Crystal	Space group	System	expt.	Functional	Remark	Result
MgAl2CS2	P-3m1	-	-	DFT (PBE)	-	magnetic moment 0.00 μB per atom
Ba3CdZr4O12	R3	-	-	DFT (r2SCAN)	-	magnetic moment 0.00 μB per atom
cubic La4Rh3	I-43d	-	-	DFT (r2SCAN)	-	formation energy -0.74 eV per atom
orthorhombic K2MgSbI	Pmmn	-	-	hybrid DFT (HSE06)	-	calculated least direct gap 1.58 eV
rhombohedral NaScSe2	R-3m	-	-	r2SCAN+rVV10	-	shear modulus 33 GPa; Young's modulus 82 GPa
hexagonal Ba2Ca3Sb3	P6_3/mcm	-	-	DFT (PBE)	-	volume 37.3 Å³ per atom
Pr2SnS5	Pbam	-	-	GW (G0W0@r2SCAN)	4f levels left out	calculated band gap 0.69 eV
rhombohedral Sb2TeSe2	R3m	-	-	rev-vdW-DF2	-	magnetic moment 0.00 μB per atom
cubic Cu2ZnO4	Fd-3m	no spin	-	DFT (r2SCAN)	-	formation energy -0.79 eV per atom
orthorhombic NaMnP	Pnma	-	NaMnP (P4/nmm): ordered moment 3.63 μB (for Mn, at 15 K, by neutron diffraction)	r2SCAN+rVV10	-	largest atomic moment 3.89 μB; magnetisation 0.00 T; lead of parallel spins over the best other order -388 meV per magnetic atom
orthorhombic LiMnN	Fddd	-	-	DFT (r2SCAN)	-	magnetic moment 0.00 μB per atom
Cu4CrBr7	F-43m	-	-	r2SCAN+U	-	volume 27.4 Å³ per atom
tetragonal (NH4)2CoCl6	I4/m	-	-	r2SCAN+rVV10	-	density 2.32 g/cm³; energy above competing phases 9 meV/atom; cohesive energy 3.15 eV/atom
brannerite-type manganese(II) metavanadate	-	gap: HSE06, wavelength: 589, thickness: 500	-	r2SCAN+U with independent particles and HSE06's gap, where absorption reaches 1 per μm	by direct transitions alone, 0.17 eV above the indirect gap	photon energy at which absorption reaches 1 per μm 2.36 eV
Co2Ni3Zn5	P4mm	-	-	DFT (r2SCAN)	the magnetic order is undecided	largest atomic moment 1.81 μB; magnetisation 0.00 T; size of the spin polarisation at Fermi level 0.0 %; lead of parallel spins over the best other order -1 meV per magnetic atom
cubic RbB6H	Pm-3m	-	-	DFT (r2SCAN)	-	shear modulus 112.8 GPa; Young's modulus 261 GPa
orthorhombic Bi2PdO2S2	Immm	-	-	hybrid DFT (HSE06)	-	volume 18.2 Å³ per atom
monoclinic Tl6Ca2O5	C2/m	-	-	r2SCAN+rVV10	-	density 9.04 g/cm³; cohesive energy 3.99 eV/atom
tetragonal dicesium manganese tetrachloride (Cs2MnCl4)	I4/mmm	-	-	DFT (PBE)	-	calculated least direct gap 2.49 eV
orthorhombic uranyl oxide (UO3)	Pnma	-	UO3 (hexagonal): formation enthalpy -291.6 kcal/mol	DFT (r2SCAN)	-	formation energy -3.21 eV per atom
cubic NiInF3	Pm-3m	start: HSE06	-	G0W0@HSE06	-	band gap by G0W0 from HSE06 5.31 eV; least direct gap within one spin by G0W0 from HSE06 5.31 eV; splitting of the conduction edge between the spins by G0W0 from HSE06 0.00 eV; splitting of the valence edge between the spins by G0W0 from HSE06 0.00 eV
BaCu2Se2	Pnma	-	-	DD-r2SCANH with spin-orbit coupling	-	excess of the least direct gap over the band gap by DD-r2SCANH 0.00 eV
orthorhombic Mn10Ir16P3	Cmmm	-	-	DFT (r2SCAN)	-	formation energy -0.33 eV per atom
Fe10B3	C2/c	j: 0.77, double counting: fixed, kelvin: 600	-	PBEsol+DMFT at 600 K with J = 0.77 eV and a fixed double counting, paramagnetic	-	paramagnet's gap by DMFT 0.0 eV; mass enhancement by DMFT 2.7; electronic heat capacity coefficient γ by DMFT, per formula unit 174.7 mJ/(mol K²); paramagnet's largest lasting local moment along one axis by DMFT 1.8 μB; largest instantaneous local moment along one axis by DMFT 2.40 μB